formula; symmetry; theory; atomic volume [Å3/atom]; experiment
Ti₂VMn₅B₂; P4/mbm; r²SCAN; 11; -
marcasite-type RuP2; Pnnm; r²SCAN; 15; volume = 14.42 Å³/atom (diffraction)
Y2AgGa3; Fmmm; r²SCAN; 21; -
LiAg₃F₄; Pmn2₁; r²SCAN; 15; -
SrMg₂InSi; I4mm; r²SCAN; 25; -
Ti₈NbBi₂; C2/m; r²SCAN; 19; -
LaMg₂CrN₄; Pmn2₁; r²SCAN; 14; -
Ca₃Ag₈Ga₃; Immm; r²SCAN; 21; -
potassium pentafluoromanganate(III); C2/c; r²SCAN+U; 16; -
L12 triuranium silicide; -; r²SCAN; 19; volume = 20.52 Å³/atom (diffraction)
OsSe2; Pa-3; r²SCAN; 18; volume = 17.52 Å³/atom (diffraction)
Fr₂RbAsI₆; Fm3̄m; r²SCAN+rVV10; 48; -
CuGa₅; Cmmm; r²SCAN; 17; -
Ba₆As₂PO; P2₁/c; r²SCAN+rVV10; 34; -
Fe₃Co; P2₁/m; r²SCAN; 12; -
C₁₄H₁₄N₂Na₂O₅; Pc; r²SCAN+rVV10; 9; -
Ba₂ZrSe₄; P2₁/m; r²SCAN+rVV10; 33; -
Rb₂CaThS₄; P2/m; r²SCAN+rVV10; 29; -
copper vanadium selenide; P4̄3m; r²SCAN; 22; -
V₃Ir₄Zn; P4/mmm; r²SCAN; 14; -
EuLu₂Te₄; P2/m; r²SCAN+rVV10; 34; -
Ni₆PdPt; P4/mmm; r²SCAN; 12; -
La4PdIn3; P4/mmm; r²SCAN; 29; -
Ca₂PtGa₁₂; P4/mmm; r²SCAN; 19; -
K₃NdBi₂Se₆; C2/m; r²SCAN+rVV10; 30; -
Mg₂Ni₂Al₃; C2/m; r²SCAN; 15; -
C₇H₉BO₃; P2₁/c; r²SCAN+rVV10; 8; -
C6H14N2O10; P-1; r²SCAN+rVV10; 8; volume = 8.50 Å³/atom (93 K, diffraction)
ErOBr; P4/nmm; r²SCAN+rVV10; 20; -
KLiCN₂; P2/c; r²SCAN; 14; -
Y₅Co₄; C2/m; r²SCAN; 22; -
SrCa₁₂Zn₆; Im3̄; r²SCAN; 34; -